{"formula": "Rh2O3(II)-type In2O3", "case": "under +1.2% shear between [001] and [010]", "xc": "HSE06@PBE", "theoretical smallest direct gap [eV]": 2.402, "observed": "unstrained In2O3 (cubic bixbyite, Ia-3): band gap 2.7 eV (single crystal, photoemission)"}
{"formula": "AlGeTaO6", "sg": "P42nm", "xc": "DD-r2SCANH", "theoretical smallest direct gap [eV]": 4.492}
{"formula": "MgO", "sg": "R3m", "xc": "HSE06", "theoretical smallest direct gap [eV]": 5.249, "observed": "MgO (Fm-3m): band gap 7.7 eV (direct, optical)"}
{"formula": "Tl2Ni3Se4", "sg": "Fmmm", "case": "under +1.2% shear between [010] and [100]", "xc": "BEEF-vdW", "remark": "doubtful: the gap is so narrow that the bands may be crossed or inverted", "theoretical smallest direct gap [eV]": 0.164}
{"formula": "C2I4O2Pt2", "sg": "C2/c", "case": "at 1 GPa", "xc": "DD-r2SCANH", "theoretical smallest direct gap [eV]": 2.954}
{"formula": "Rb2PbSe2O8", "sg": "R-3m", "xc": "evGW0@r2SCAN", "theoretical smallest direct gap [eV]": 6.684}
{"formula": "Sr3MoS6", "sg": "C2/m", "xc": "HSE06", "theoretical smallest direct gap [eV]": 0.711}
{"formula": "Na2InGaTe4", "sg": "Amm2", "xc": "LAK", "theoretical smallest direct gap [eV]": 0.772}
{"formula": "BaSbS2F", "sg": "P21/c", "xc": "HSE06+D3(BJ)", "theoretical smallest direct gap [eV]": 2.673}
{"formula": "Ga2B2P3Sb", "sg": "R3m", "case": "+3% isotropic strain within the (0001) plane", "xc": "HSE06", "theoretical smallest direct gap [eV]": 0.991, "hole mass (harmonic mean over directions) [m_e]": 0.231, "energy relative to the unstrained cell [meV/atom]": 22.35, "mean in-plane stress, positive in tension [GPa]": 6.443}
{"formula": "alpha-Ga2O3", "sg": "R-3c", "xc": "rSCAN", "theoretical smallest direct gap [eV]": 3.743, "observed": "smallest direct gap 5.3 eV (α (corundum))"}
{"formula": "Mn2GeSe4", "sg": "I-42m", "case": "uniaxial strain ∥ [001]: -2.4%", "xc": "r²SCAN", "remark": "doubtful: it relaxed to a cell whose proportions differ from the given one's by over 8%", "theoretical smallest direct gap [eV]": 2.076}
{"formula": "Sr2Ba2Mg2P2BiSb", "sg": "Cm", "xc": "r²SCAN", "theoretical smallest direct gap [eV]": 0.795}
{"formula": "CTe2", "sg": "Pbcn", "case": "-1.6% biaxial strain in the (001) plane", "xc": "r2SCAN+D3(BJ)", "theoretical smallest direct gap [eV]": 0.903}
{"formula": "CaAl2Te4", "sg": "I422", "case": "+3% biaxial strain in (110), no Poisson relaxation", "xc": "CAM-B3LYP", "theoretical smallest direct gap [eV]": 4.857}
{"formula": "Lu2Cu2SrPbS6", "sg": "Amm2", "case": "uniaxial strain ∥ [100]: -1.5%", "xc": "HISS", "theoretical smallest direct gap [eV]": 3.134, "hole mass (harmonic mean over directions) [m_e]": 2.001}
{"formula": "C2F3N", "sg": "Cmc21", "case": "at 3 GPa", "xc": "N12-SX", "theoretical smallest direct gap [eV]": 8.630}
{"formula": "Bi2InS4I", "sg": "C2/m", "case": "-1.5% isotropic strain within the (001) plane", "xc": "TASK", "theoretical smallest direct gap [eV]": 2.192}
{"formula": "C18H14O2Se2", "sg": "P-1", "case": "at 1 GPa", "xc": "PBEsol+D3", "theoretical smallest direct gap [eV]": 0.930}
{"formula": "CaMg5As4", "sg": "P-3m1", "case": "+1% biaxial strain in the (0001) plane", "xc": "HSEsol", "theoretical smallest direct gap [eV]": 1.747}
{"formula": "C7H5P", "sg": "Pc", "xc": "B1WC", "theoretical smallest direct gap [eV]": 4.315}
{"formula": "CsSrCaO6Cl", "sg": "R3", "xc": "DSH", "theoretical smallest direct gap [eV]": 5.359}
{"formula": "BaRhO6Br", "sg": "P312", "xc": "EV93", "theoretical smallest direct gap [eV]": 0.912}
{"formula": "Rb2SiH6", "sg": "Fm-3m", "case": "-3% isotropic strain within the (111) plane", "xc": "HSE06", "theoretical smallest direct gap [eV]": 3.663, "hole mass (harmonic mean over directions) [m_e]": 1.376, "energy relative to the unstrained cell [meV/atom]": 3.439, "mean in-plane stress, positive in tension [GPa]": -1.182}